AlBNAs in R3m by WC => computed band gap 0.21 eV
K2NaAgO2 in P-4m2 by AFQMC => cohesive energy 2.766 eV/atom
zinc silicon nitride in #160 by PBEsol0 => computed band gap 2.76 eV
WC-type ZrSe by DFT (r2SCAN) => elastic constant C33 250.0 GPa, elastic constant C44 121.5 GPa, Poisson's ratio (Hill average) 0.243, longitudinal speed of sound in a polycrystal 5.729 km/s, transverse speed of sound in a polycrystal 3.340 km/s, elastic Debye temperature 405.4 K
AlZn2AgO4 in #121 by r2SCAN+D4 (remark: doubtful) => mean electronic relative permittivity 4.159, long-wavelength refractive index (mean over directions) 2.039
NbMo2Se2Te4 in P3m1 by HISS+SOC => density of states within about 0.2 eV of the Fermi level 0.276 states/eV per atom
P4Se4Br3Cl in #8 by r2SCAN+D3(BJ) => volume 25.4 Å³ per atom
β-tungsten by hybrid DFT (HSE06) => volume 16.0 Å³ per atom [measured: volume = 16.42 Å³/atom (diffraction)]
PtCu in P4/nmm, on the lattice of PtAu by DFT (PBEsol) => resistivity times mean free path, ρλ (along c) 15.41 10⁻¹⁶ Ω m²
AuNi5 in #123 by DFT (PBEsol) => bulk modulus 213 GPa
Nb5VCN5 in P3m1 by hybrid DFT (HSE06) => density of states within about 0.4 eV of the Fermi level 0.232 states/eV per atom
AgCNS in Pnnm, -0.75% biaxial strain in the (001) plane by MACE-MPA-0 (machine-learned potential) => volume 21.6 Å³ per atom [measured: unstrained AgCNS (Pnnm): volume = 20.16 Å³/atom (diffraction)]
Cu3NiMg2 in #166 by EAM (force field) => bulk modulus 113 GPa
Hf3Se2 in #139, on the lattice of Hf3Te2 by rVV10 (remark: without LO-TO splitting) => highest zone-center phonon frequency 191 cm⁻¹
α-tantalum metal, -1% biaxial strain in the (111) plane by EAM (force field) => energy relative to the unstrained cell 3.542 meV/atom, mean in-plane stress, positive in tension -3.149 GPa
Rh3Sn in I4/mmm by rSCAN => volume 15.1 Å³ per atom